First-principles data

Q: What does DSH give for zinc-blende beryllium sulfide (ε$_{biax}$ = +2% in the (110) plane)?
A: The calculated minimum direct energy gap is 6.948 eV.

Task: estimate the DD-r2SCANH result for Zn$_{6}$Se$_{2}$TeS$_{3}$ in P1, triclinic.
Answer: calculated minimum direct energy gap 2.864 eV

Q: What does DFT (r2SCAN) give for BSiAsN4 in R3?
A: The calculated minimum direct energy gap is 4.643 eV.

Task: estimate the LC-ωPBE result for SrV$_{2}$PdO$_{8}$ in P$\bar{3}$, trigonal.
Answer: calculated minimum direct energy gap 9.020 eV

Q: What does TASK give for beta-TaNO in P2$_{1}$/c, monoclinic?
A: The calculated minimum direct energy gap is 2.989 eV.
Experiment gives it a smallest direct gap of 2.67 eV (powder, optical).

Task: estimate the GW (G₀W₀@r2SCAN) result for chalcopyrite zinc tin nitride in I$\bar{4}$2d, tetragonal (under an applied pressure of 5 GPa).
Answer: calculated minimum direct energy gap 1.066 eV

Task: estimate the hybrid DFT (HSE06) result for Cd$_{4}$S$_{3}$Se in I4/mmm, tetragonal.
Answer: calculated minimum direct energy gap 1.753 eV

Task: estimate the hybrid DFT (HSE06) result for HgIn4As4Se in R3m.
Answer: calculated minimum direct energy gap 0.270 eV

Task: estimate the rVV10 result for ZrSnPtS$_{6}$ in P3m1, trigonal.
Answer: calculated minimum direct energy gap 1.162 eV

Q: What does vdW-DF3-opt1 give for KAlTe$_{2}$ in C2, monoclinic?
A: The calculated minimum direct energy gap is 2.286 eV.

Task: estimate the hybrid DFT (HSE06) result for Sr3Ca3GeO8 in C2/m (+1.5% biaxial strain in the (001) plane).
Answer: calculated minimum direct energy gap 3.663 eV

Q: What does DFT (LDA) give for Cs$_{2}$TeCl$_{2}$Br$_{4}$ in I4/mmm, tetragonal?
A: The calculated minimum direct energy gap is 2.185 eV.

Q: What does M06-HF give for ε-indium monoselenide (uniaxial strain ε = -2% along [0001])?
A: The calculated minimum direct energy gap is 5.720 eV.
When unstrained InSe (P-6m2) is measured, the band gap is 1.31 eV (4 K, near-band-edge photoluminescence peak).

Task: estimate the DD-RSH-CAM result for KLiPdCl$_{6}$ in P312, trigonal (ε$_{biax}$ = -1.6% in the (11$\bar{2}$0) plane).
Answer: calculated minimum direct energy gap 4.292 eV

Task: estimate the PBE0 result for NaAlAsH in P6$_{3}$mc, hexagonal (under an applied pressure of 6 GPa).
Answer: calculated minimum direct energy gap 4.304 eV

Task: estimate the AM05 result for ZnInGaTe2S2 in P1.
Answer: calculated minimum direct energy gap 1.093 eV

Q: What does DFT (r2SCAN) give for Ga4SnSb2Se in I-42m?
A: The calculated minimum direct energy gap is 0.265 eV.

Task: estimate the hybrid DFT (HSE06) result for Cd$_{4}$ZnS$_{5}$ in R3m, rhombohedral.
Answer: calculated minimum direct energy gap 2.207 eV

Q: What does r2SCAN+D3(BJ) give for lithium aluminum disulfide in P$\bar{4}$m2, tetragonal?
A: The calculated minimum direct energy gap is 3.820 eV.

Q: What does GLLB-SC give for NaLiAu$_{2}$F$_{8}$ in C2/m, monoclinic (ε$_{biax}$ = +2.4% in the (001) plane)?
A: The calculated minimum direct energy gap is 4.125 eV.

Task: estimate the r2SCANh result for In$_{3}$Ga$_{2}$N$_{5}$ in Imm2, orthorhombic.
Answer: calculated minimum direct energy gap 1.064 eV

Task: estimate the hybrid DFT (HSE06) result for Mg$_{2}$SiTe$_{4}$ in I$\bar{4}$2m, tetragonal.
Answer: calculated minimum direct energy gap 2.744 eV

Task: estimate the DD-r2SCANH result for zinc telluride in P6$_{4}$22, hexagonal.
Answer: calculated minimum direct energy gap 1.381 eV
Experimentally, ZnTe (F-43m) has a band gap of 2.26 eV.

Task: estimate the hybrid DFT (HSE06) result for α-rhombohedral boron (ε$_{biax}$ = -1.2% in the (0001) plane).
Answer: calculated minimum direct energy gap 2.242 eV
In the lab, B (amorphous) shows a smallest direct gap of 2.08 eV (298 K, onset of direct absorption, tentative assignment, 0.37 um film, optical absorption).

Task: estimate the rVV10 result for Sn3S2Se4 in Cm.
Answer: calculated minimum direct energy gap 0.538 eV

Task: estimate the M06-HF result for ScIn2AlN4 in I-4.
Answer: calculated minimum direct energy gap 9.140 eV

Task: estimate the hybrid DFT (HSE06) result for gallium(II) sulfide in Pnnm, orthorhombic.
Answer: calculated minimum direct energy gap 3.203 eV
When GaS (phase not stated) is measured, the smallest direct gap is 3.05 eV (single crystal, 77 K).

Task: estimate the GLLB-SC result for NaAgYInI$_{6}$ in R3, rhombohedral ((0001)-plane biaxial strain: +2%, cell clamped out of plane).
Answer: calculated minimum direct energy gap 4.014 eV

Task: estimate the hybrid DFT (HSE06) result for Cs2NaIrCl6 in Fm-3m (+1.6% uniaxial strain along [110], other dimensions held).
Answer: calculated minimum direct energy gap 3.062 eV

Task: estimate the MS2 result for Ag$_{2}$Ga$_{2}$S$_{3}$Te in C2, monoclinic (ε$_{biax}$ = +1.5% in the (010) plane).
Answer: calculated minimum direct energy gap 1.111 eV

Task: estimate the hybrid DFT (HSE06) result for SrCd$_{3}$O$_{4}$ in Pm$\bar{3}$m, cubic (in the SrCa$_{3}$O$_{4}$ lattice).
Answer: calculated minimum direct energy gap 1.488 eV

Q: What does hybrid DFT (HSE06) give for Mg$_{4}$ZnCdAs$_{4}$ in Cm, monoclinic?
A: The calculated minimum direct energy gap is 1.259 eV.